DFT results

Compound	Symmetry	System	Theory	Remark	Result	measured
Sr2MnO4	-	(001) film, about 12 Å thick	r2SCAN	not the ground state	highest spin magnetic moment among all atomic sites 2.760 μB	-
Na2O	Fm-3m	-	PBEsol	-	volume 14.1 Å³/atom	volume 14.25 Å³/atom (diffraction)
L12 Ni$_3$Pd	-	-	PET-OMat-S (machine-learned potential)	-	polycrystalline transverse sound velocity 2.860 km/s; Debye temperature from elastic constants 416.2 K	-
CdHg$_2$S$_3$SnTe	#139	-	PBE	doubtful: the cell and its end members may not have kept one structure	formation energy referenced to the P4/mmm phases of CdSnHg$_2$Te$_4$ and CdSnHg$_2$S$_4$ 21.51 meV atom⁻¹	-
Sb4Se3Te3	P-1	neutral Sb vacancy (next to 2 Se and 4 Te), 30-atom cell, from the pure elements	PBE+D4	doubtful: it includes the strain energy of another functional's geometry	formation energy 1.87 eV	-
RuSi2	Fm-3m	-	PBE	-	volume 15.2 Å³/atom	-
GaIn$_2$N$_9$Sc$_6$	#162	neutral N vacancy (site 1 of 3), pure-element reservoirs, 36-atom supercell	PET-OMat-S+D3(BJ) (machine-learned potential)	-	formation energy 2.48 eV	-
C$_2$HfTi	#166	neutral C vacancy, pure-element reservoirs, 28-atom supercell	PET-OMat-S (machine-learned potential)	-	formation energy 0.66 eV	-